First-principles data

SrNb2O4 [Pbcm] by G0W0 with spin-orbit coupling -> calculated E<sub>g</sub> 1.85 eV
scandium cobalt silicide ScCoSi<sub>3</sub> [Cmmm] by r2SCAN -> calculated E<sub>g</sub> 0.00 eV
Mg3ZnSe4 [P-43m], start: r²SCAN by GW (G₀W₀@r²SCAN) -> calculated E<sub>g</sub> 4.00 eV
silver zinc indium telluride AgZn<sub>2</sub>InTe<sub>4</sub> [I-4] by HSE06 -> calculated E<sub>g</sub> 1.33 eV
rubidium metaarsenite [Pbcm] by HSE06 -> calculated E<sub>g</sub> 5.17 eV
HgAu2GeSe3S [Cm] by HSE06+D3 -> calculated E<sub>g</sub> 0.91 eV
mercury cadmium iron telluride Hg<sub>8</sub>Cd<sub>3</sub>FeTe<sub>12</sub> [P1] by r²SCAN+rVV10 -> calculated E<sub>g</sub> 0.16 eV
ordered Hf<sub>0.25</sub>Zr<sub>0.75</sub>N [P-3m1] by r2SCAN -> calculated E<sub>g</sub> 0.00 eV
ScRh2Tl [Fm-3m] by r2SCAN -> calculated E<sub>g</sub> 0.00 eV
tin telluride Sn<sub>2</sub>Te<sub>5</sub> [P1] by HSE06 -> calculated E<sub>g</sub> 0.00 eV
CaAg<sub>2</sub>SiSe<sub>4</sub> [I222] by HSE06 -> calculated E<sub>g</sub> 1.02 eV
hafnium zirconium tantalum oxide Hf<sub>8</sub>Zr<sub>7</sub>TaO<sub>32</sub> [P1] by HSE06 -> calculated E<sub>g</sub> 1.36 eV
Bi4Ti3O12 [I4/mmm] by HSE06 -> calculated E<sub>g</sub> 2.97 eV; vs expt.: Bi4Ti3O12 (phase not stated): band gap = 3.2 eV
TlZnAsO<sub>4</sub> [P2<sub>1</sub>] by HSE06 -> calculated E<sub>g</sub> 4.61 eV
Sn<sub>3</sub>SiO<sub>5</sub> [P2<sub>1</sub>] by HSE06 -> calculated E<sub>g</sub> 2.32 eV
Sb2TeS2 [R-3m] by HSE06 -> calculated E<sub>g</sub> 1.14 eV
Cu<sub>2</sub>InSe<sub>2</sub>S [P-3m1] by HSE06 -> calculated E<sub>g</sub> 0.00 eV
thorium germanate [I4<sub>1</sub>/amd] by HSE06 -> calculated E<sub>g</sub> 5.77 eV
Mg<sub>4</sub>GeS<sub>6</sub> [Cc] by HSE06 -> calculated E<sub>g</sub> 3.20 eV
cesium tetrabromocadmate [Pnma] by HSE06 -> calculated E<sub>g</sub> 4.55 eV
gallium antimonate [Cmmm] by HSE06 -> calculated E<sub>g</sub> 3.05 eV
silver beryllium tin sulfide Ag<sub>2</sub>BeSnS<sub>4</sub> [I-4] by HSE06 -> calculated E<sub>g</sub> 2.14 eV
olivine-type Mg<sub>2</sub>GeSe<sub>4</sub> by G0W0 with spin-orbit coupling -> calculated E<sub>g</sub> 2.96 eV; vs expt.: band gap = 2.02 eV (orthorhombic, single crystal)
Lu2Te5O13 [P-1] by HSE06 -> calculated E<sub>g</sub> 4.21 eV
Ru2SeS3 [P21] by HSE06 -> calculated E<sub>g</sub> 1.46 eV
InSbSe3 [Pnma] by HSE06+D3 -> calculated E<sub>g</sub> 1.49 eV; vs expt.: band gap = 0.92 eV (optical measurement)
In<sub>24</sub>HfAs<sub>7</sub>Se<sub>24</sub> [P1] by HSE06 -> calculated E<sub>g</sub> 0.40 eV
titanium copper nitride Ti<sub>2</sub>CuN [P6<sub>3</sub>/mmc] by HSE06 -> calculated E<sub>g</sub> 0.00 eV
palladium selenite [P2<sub>1</sub>/m] by HSE06 -> calculated E<sub>g</sub> 2.84 eV; vs expt.: PdSeO3 (P21/m): optical gap = 2.71 eV (nanostructure, 2 layers, UV-vis absorption)
indium telluride In<sub>7</sub>Te<sub>10</sub> [R32] by HSE06 -> calculated E<sub>g</sub> 1.73 eV
KSrDyWO<sub>6</sub> [F-43m] by HSE06 (remark: 4f levels left out) -> calculated E<sub>g</sub> 3.97 eV
lanthanum gallium germanide La<sub>4</sub>Ga<sub>3</sub>Ge [Pmm2] by r2SCAN -> calculated E<sub>g</sub> 0.00 eV